Calculated properties

formula & space group & theory & incompressibility [GPa] & measured \\
\hline
CaMnZnP$_2$ & P2/m & DFT (r2SCAN) & 69 & - \\
KCo$_3$Ru$_4$O$_{12}$ & Im$\bar{3}$ & r2SCAN+U & 219 & - \\
VPd$_2$Au & I4/mmm & DFT (LDA) & 222 & - \\
TaSb2 & C2/m & DFT (r2SCAN) & 109 & bulk modulus 131.2 GPa (monoclinic, third-order Birch-Murnaghan fit, high-pressure synchrotron XRD) \\
Rh$_4$SbTe$_3$ & P6$_3$/mmc & DFT (r2SCAN) & 139 & - \\
ordered Tm$_2$Se$_{1.5}$S$_{1.5}$ & I2$_1$3 & DFT (r2SCAN) & 66 & - \\
MgAl2Se4 & Fd-3m & r2SCAN+rVV10 & 72 & - \\
Co$_3$AsO$_6$ & R3 & r2SCAN+U & 197 & - \\
Ba$_3$Fe$_2$Sc$_2$Ge$_2$O$_5$ & I4/mmm & DFT (r2SCAN) & 83 & - \\
Mn$_4$Ni$_2$Pt$_2$B & P4/mmm & DFT (r2SCAN) & 162 & - \\
defect chalcopyrite HgGa2Se4 & I-4 & r2SCAN+rVV10 & 41 & bulk modulus 39 GPa (powder, high-pressure XRD to 13.2 GPa in methanol-ethanol) \\
ZrSiO$_4$ & P2/c & DFT (r2SCAN) & 237 & ZrSiO4 (zircon, I41/amd): bulk modulus 227 GPa (single crystal, linear P-V fit, static compression XRD) \\
Ti$_3$O$_5$ & P$\bar{1}$ & r2SCAN+U & 192 & - \\
Ti$_3$Mn$_3$Si$_2$As & P$\bar{6}$2m & DFT (r2SCAN) & 123 & - \\
La$_2$Th$_2$Pu & I4/mmm & r2SCAN+rVV10 & 35 & - \\
BaLaCoRuO$_6$ & P$\bar{1}$ & r2SCAN+U & 128 & - \\